## ordered Cd0.5Hg0.5S (R3m), under 1.5 GPa
PET-OMat-S (machine-learned potential) results
lowest optical-branch frequency at the BZ center (negative for an imaginary mode): 23.94 cm^-1

## SrCu4In (F-43m)
DFT-PBEsol results
calculated bandgap: 0.00 eV

## TiMnMo (Imma)
DFT-PBEsol results
polycrystalline P-wave velocity: 6.014 km/s
speed of sound (shear waves, polycrystal): 2.705 km/s
θ_D from elastic constants: 373.8 K

## chalcopyrite-ordered GaSb0.5As0.5
DFT (r2SCAN) results
lowest optical-branch frequency at the BZ center (negative for an imaginary mode): 68.38 cm^-1

## ZrNiAs (P6_3/mmc)
HSE12s results
remark: without LO-TO splitting
ω_max(Γ): 335 cm^-1

## ordered Hf0.5Ti0.5O2 (I4_1md), +3.6% uniaxial deformation along [001], cell otherwise fixed
hybrid DFT (HSE06) results
mean distance to the closest neighbouring atom: 1.991 angstrom
distance from oxygen to the closest atom in its first coordination shell: 1.938 angstrom
longest O bond length in the first coordination shell: 2.132 angstrom

## Li4Cu (I4/mmm)
DFT (r2SCAN) results
lowest optical-branch frequency at the BZ center (negative for an imaginary mode): 87.03 cm^-1

## Be2Pb2BiSb3 (C2)
TM results
remark: doubtful: it includes the strain energy of another functional's geometry
formation enthalpy: 0.24 eV atom⁻¹

## LiHF (C2/m)
DFT (r2SCAN) results
remark: without LO-TO splitting
ω_max(Γ): 4402 cm^-1

## B2PAs (P-4m2), (100) biaxial strain, ε_∥ = +1.5%, ε_⊥ = 0
GFN1-xTB (tight binding) results
calculated smallest direct gap: 1.625 eV

## Bi2S2Se (Immm)
DFT (LDA) results
Voigt–Reuss–Hill shear modulus: 14.02 GPa
Young's modulus (Voigt–Reuss–Hill average): 37.73 GPa
VRH Poisson's ratio: 0.345
polycrystalline P-wave velocity: 3.017 km/s
speed of sound (shear waves, polycrystal): 1.466 km/s

## La2CdSi (Fm-3m)
BLYP results
calculated bandgap: 0.00 eV

## Mo3Pb (Pm-3n)
DFT-PBEsol results
remark: without LO-TO splitting
ω_max(Γ): 214 cm^-1

## Sc3BrCl2I6 (Cm)
HSE06+D3(BJ) results
effective mass of electrons: 2.71 m_e

## 3R-MoS2 (R3m), uniaxial [11-20] strain of +1.5%
r2SCAN+D3(BJ) results
remark: without LO-TO splitting
ω_max(Γ): 468 cm^-1
experimental value: unstrained MoS2 (P63/mmc): highest zone-centre phonon = 470 cm⁻¹ (300 K, infrared reflectivity)

## NaAuF4 (I4/mcm)
DFT (LDA) results
lowest optical-branch frequency at the BZ center (negative for an imaginary mode): 66.06 cm^-1